DFT results

Al1 Ge1 O1 Sc1 [R-3m, #166] by PBEsol => formation enthalpy -1.51 eV atom⁻¹
manganese(II) sulfide [Fm-3m, #225] by r²SCAN (remark: not the ground state) => mean atomic volume 17.8 A^3/atom [experimental value: volume 17.82 Å³/atom (diffraction)]
Ge2 N8 Si3 Sn1 [C2, #5], (001) in-plane biaxial strain of -0.8% by PET-OMat-S (machine-learned potential) => mean atomic volume 11.2 A^3/atom
As1 In4 P3 [Amm2, #38], sheared by +3% between the [100] and [001] axes by PET-OMat-S+D3(BJ) (machine-learned potential) => elastic strain energy 3.022 meV per atom, shear stress 1.210 GPa
As1 Ga2 In2 N3 [Pm, #6], [100] axis strained by +1.5%, remaining dimensions unchanged by PBE => mean NN distance 2.089 Å, d_min(N–first shell) 1.964 Å, d_max from N to its first coordination shell 2.304 Å
ilmenite NaSbO3 [R-3], +1% biaxial strain in the (0001) plane, other dimensions held by LDA => electron effective mass 0.37 m0
Mo1 S4 Se4 W3 [Pm, #6], -0.75% uniaxial deformation along [010] by PBE+D3(BJ) => a 5.571 Å, lattice constant b 3.192 Å, lattice parameter c 12.51 Å, density ρ 8.150 g cm⁻³, mean NN distance 2.445 Å, d_min(Se–first shell) 2.522 Å
delafossite PtCoO₂, -4.5% uniaxial deformation along [11-20] by r²SCAN => lattice parameter c 17.96 Å, density ρ 11.82 g cm⁻³, mean NN distance 1.912 Å, d_min(Pt–first shell) 2.005 Å, d_max from Pt to its first coordination shell 2.005 Å, mean lateral strain ε_lat 1.196 % [experimental value: unstrained PtCoO2 (delafossite 3R, R-3m): c = 17.808 Å (300 K, hexagonal setting, x-ray diffraction)]
HfNbSi4 [Amm2] by BLYP => density of states within about 0.2 eV of the Fermi energy 0.439 states/eV per atom
C1 Ge1 Pb2 [R3m, #160], lattice parameters set to Sn₂CGe values by r²SCAN => density of states within about 0.2 eV of the Fermi energy 0.187 states/eV per atom, mean Fermi velocity ⟨v_F⟩ 5.511 10⁵ m/s
In2 O6 Si1 Zn1 [I4/m, #87] by r²SCAN => electron effective mass 0.28 m0
TaNbC2 [Imm2] by MS2 => density of states within about 0.2 eV of the Fermi energy 0.832 states/eV per atom, mean Fermi velocity ⟨v_F⟩ 3.169 10⁵ m/s
Ge1 Si1 Sn2 [Pm, #6], sheared by +3.6% between the [010] and [100] axes by PBE => density of states within about 0.4 eV of the Fermi energy 0.098 states/eV per atom, elastic strain energy 3.691 meV per atom, shear stress 1.151 GPa
Au1 P3 Zn1 [C2/m, #12], +1.5% uniaxial deformation along [100] by PBEsol => d_max from Au to its first coordination shell 2.329 Å, mean lateral strain ε_lat -0.380 %
Ge3 Pb1 Si2 [Cm, #8], (100) in-plane biaxial strain of +0.75% by PBEsol => calculated electronic band gap 0.00 eV
Al2 Br1 N1 [R3m, #160], at a pressure of 1 GPa by PBE => mean atomic volume 18.9 A^3/atom
tetragonal BaTiO3 [P4mm], -2.4% biaxial strain in the (110) plane by HSE06 => calculated minimum direct band gap 3.579 eV [experimental value: unstrained BaTiO3 (P4mm): smallest direct gap 3.05 eV (298 K, optical absorption)]
Co3 Fe4 Mn1 [Im-3m, #229] by LDA => net magnetization 2.10 μB per atom
In [I4/mmm] by MACE-MPA-0 (machine-learned potential) => mean atomic volume 27.5 A^3/atom [experimental value: volume 26.02 Å³/atom (diffraction)]
Mo2 Nb1 Se8 W1 [Pmm2, #25], biaxially strained by +3% in the (010) plane, cell otherwise fixed by LDA (remark: doubtful) => density of states within about 0.4 eV of the Fermi energy 0.270 states/eV per atom
cadmium metastannate [R32, #155] by PBE0@PBE => calculated minimum direct band gap 2.814 eV [experimental value: CdSnO3 (Pnma): band gap 3.0 eV (powder)]
HfZrO4 [Pc], -1.5% biaxial strain in the (001) plane by PBEsol => d_max from Hf to its first coordination shell 2.188 Å, strain component in the direction normal to (001) 1.042 %
P1 Sb1 Sr1 [P4/nmm, #129] by PBE+D3 => mean atomic volume 29.1 A^3/atom
Ag1 In1 Pd1 Re1 [F-43m, #216], lattice parameters set to MnPdAgIn values by PBEsol => mean NN distance 2.770 Å, avg. NN distance at the Re site (8 neighbors) 2.770 Å